Compound  Symmetry  Functional  Remark  Highest phonon wavenumber at q = 0 (without LO–TO splitting) [cm⁻¹]  experiment
trigonal Hf2TiC3  P-3m1  PET-OMat-S (machine-learned potential)  without LO-TO splitting  664  -
tetragonal ordered Hf1.5Ti0.5CN  P4mm  PBE  without LO-TO splitting  611  -
rhombohedral ordered In0.6Ga0.4P0.4As0.6  R3m  PBEsol  without LO-TO splitting  327  -
monoclinic Cr3Fe2  C2/m  MEAM (force field)  without LO-TO splitting  276  -
tetragonal TiMoCoAu  P4mm  SevenNet-l3i5 (machine-learned potential)  without LO-TO splitting  265  -
trigonal LaLuO3  P3m1  MACE-MPA-0+D3(BJ) (machine-learned potential)  without LO-TO splitting  515  -
MgCdZnO3  P3m1  PBE  without LO-TO splitting  510  -
monoclinic ScAlO3  C2/m  SevenNet-0 (machine-learned potential)  without LO-TO splitting  743  -
monoclinic ordered In0.2Al0.8P0.6As0.4  Cm  PBE  without LO-TO splitting  418  -
orthorhombic ordered W0.75Mo0.25Si2  Cmmm  MACE-MPA-0 (machine-learned potential)  without LO-TO splitting  400  -
tetragonal Cu2CdTiS4  I-42m  PET-OMat-S (machine-learned potential)  without LO-TO splitting  398  -
tetragonal CoPdGeSi  P4mm  MACE-MPA-0 (machine-learned potential)  without LO-TO splitting  327  -
CdHgZnS3  Cm  Stillinger-Weber (force field)  without LO-TO splitting  438  -
monoclinic ordered W0.5Mo0.5STe  Cm  PET-OMAD-S+D3(BJ) (machine-learned potential)  without LO-TO splitting  399  -
trigonal In2GaAsSb2  P3m1  PBEsol  without LO-TO splitting  207  -
monoclinic Ga2AlP2As  Cm  PBEsol  without LO-TO splitting  430  -
monoclinic Co3NiCu2  C2/m  EAM (force field)  without LO-TO splitting  308  -
orthorhombic ordered Mg0.8Zn0.2O  Immm  MACE-MPA-0 (machine-learned potential)  without LO-TO splitting  564  -
orthorhombic Fe2PtNi  Pmmm  EAM (force field)  without LO-TO splitting  280  -
rhombohedral BiSbSe2Te  R3m  rVV10  without LO-TO splitting  169  highest zone-centre phonon 186.6 cm⁻¹ (5 K, polarised Raman scattering)
tetragonal Sc2BiO4Br  P4/mmm  MACE-MPA-0 (machine-learned potential)  without LO-TO splitting  475  -
orthorhombic Co2Ni3  Immm  PET-OMat-S (machine-learned potential)  without LO-TO splitting  264  -
Ni2GeSi  P21/m  MACE-MPA-0 (machine-learned potential)  without LO-TO splitting  355  -
monoclinic ordered Mg0.4Hg0.4Zn0.2Te  Cm  PET-OMat-S (machine-learned potential)  without LO-TO splitting  250  -
trigonal SnGe4Si  P3m1  PET-MAD-S 1.6 (machine-learned potential)  without LO-TO splitting  378  -
trigonal ordered Cd0.25Hg0.25Zn0.5S  P3m1  Stillinger-Weber (force field)  without LO-TO splitting  449  -
rhombohedral CdSiCTe  R3m  PET-OMat-S (machine-learned potential)  without LO-TO splitting  863  -
InGa2Al2As5  R3m  PBEsol  without LO-TO splitting  366  -
PtNiGeSi  P4mm  MACE-MPA-0 (machine-learned potential)  without LO-TO splitting  278  -
rhombohedral InCu3O2  R-3m  MACE-MPA-0 (machine-learned potential)  without LO-TO splitting  610  -
tetragonal LiCuIn4  I422  MACE-MPA-0 (machine-learned potential)  without LO-TO splitting  346  -
CaMgH4  P21/m  PBE  without LO-TO splitting  1403  -